Compound  Symmetry  Case  Theory  Remark  Result  experimental value
tetragonal Fe2CoB2  P4/mbm  -  LDA  doubtful: it relaxed to a cell whose proportions differ from the given one's by over 8%  softest optical mode frequency at q = 0 (negative if unstable) 183.2 1/cm  -
orthorhombic Sc2NiB4  Ibam  -  SevenNet-l3i5 (machine-learned potential)  -  softest optical mode frequency at q = 0 (negative if unstable) 120.9 1/cm  -
trigonal In3Se2S  P3m1  -  PET-OMat-S+D3(BJ) (machine-learned potential)  -  softest optical mode frequency at q = 0 (negative if unstable) 13.50 1/cm  -
B4AlP3As2  Imm2  -  PBEsol  -  softest optical mode frequency at q = 0 (negative if unstable) 126.0 1/cm  -
rhombohedral CsLuO2  R-3m  -  MACE-MPA-0 (machine-learned potential)  -  softest optical mode frequency at q = 0 (negative if unstable) 50.62 1/cm  -
CdTi2C  R-3m  -  PET-OMat-S (machine-learned potential)  -  softest optical mode frequency at q = 0 (negative if unstable) 86.90 1/cm  -
tetragonal Yb2PdAuSb2  P-4m2  -  PBEsol  -  softest optical mode frequency at q = 0 (negative if unstable) 63.38 1/cm  -
rhombohedral NaYIn2Br6  R3  -  r²SCAN  -  softest optical mode frequency at q = 0 (negative if unstable) 29.34 1/cm  -
orthorhombic NbV5  Cmmm  -  PBEsol  -  softest optical mode frequency at q = 0 (negative if unstable) 138.0 1/cm  -
Na2SiS3  C2/m  -  PET-MAD-S 1.6 (machine-learned potential)  -  softest optical mode frequency at q = 0 (negative if unstable) -25.36 1/cm  -
trigonal CaBi2O6  P-31m  -  MACE-MPA-0 (machine-learned potential)  -  softest optical mode frequency at q = 0 (negative if unstable) 67.99 1/cm  -
orthorhombic AgGaSnSe4  Imma  -  PET-OMat-S (machine-learned potential)  -  softest optical mode frequency at q = 0 (negative if unstable) 43.43 1/cm  -
cubic Sr2ScAgO6  Fm-3m  -  MACE-MPA-0 (machine-learned potential)  -  softest optical mode frequency at q = 0 (negative if unstable) -149.1 1/cm  -
cubic MoMnFeGa  P-43m  -  PBEsol  -  softest optical mode frequency at q = 0 (negative if unstable) 141.7 1/cm  -
tetragonal MoAu3  I4/mmm  -  EAM (force field)  doubtful: it relaxed to a cell whose proportions differ from the given one's by over 8%  softest optical mode frequency at q = 0 (negative if unstable) 81.27 1/cm  -
monoclinic P4SO6  P21/c  at 3 GPa  rVV10  -  softest optical mode frequency at q = 0 (negative if unstable) 58.15 1/cm  -
orthorhombic CsLaCdS3  Cmcm  -  PET-MAD-S 1.6+D3(BJ) (machine-learned potential)  -  softest optical mode frequency at q = 0 (negative if unstable) 37.40 1/cm  -
Ba4Zn2Al  R-3m  -  HSE06  -  softest optical mode frequency at q = 0 (negative if unstable) 44.07 1/cm  -
orthorhombic Ta3SiC  Cmcm  -  HSE06  -  softest optical mode frequency at q = 0 (negative if unstable) 104.7 1/cm  -
tetragonal AgIn2AsSe2  I-4m2  -  WC  -  softest optical mode frequency at q = 0 (negative if unstable) 27.93 1/cm  -
2H-AlP  -  -  LDA  -  softest optical mode frequency at q = 0 (negative if unstable) 99.49 1/cm; relative permittivity εr (electronic contribution, averaged over directions) 8.416; directionally averaged long-wavelength refractive index 2.901; birefringence (ne − no) 0.064  AlP (F-43m): electronic permittivity 7.54, refractive index 3.03 (near band-gap wavelength)
monoclinic Sn3Pb3S2Te4  Pm  -  MACE-MPA-0 (machine-learned potential)  -  softest optical mode frequency at q = 0 (negative if unstable) 25.16 1/cm  -
hexagonal ZrNiSi  P63mc  -  PET-OMat-S (machine-learned potential)  -  softest optical mode frequency at q = 0 (negative if unstable) 146.0 1/cm  -
tetragonal CoNi5Al2  I4/mmm  -  PET-OMat-S (machine-learned potential)  -  softest optical mode frequency at q = 0 (negative if unstable) 131.6 1/cm  -